How well do first-principles methods describe C3N4 (P63/m)?

Bulk modulus. Calculations give 429 GPa with r2SCAN. Measurements give 417 GPa (single crystal, single-crystal XRD on decompression).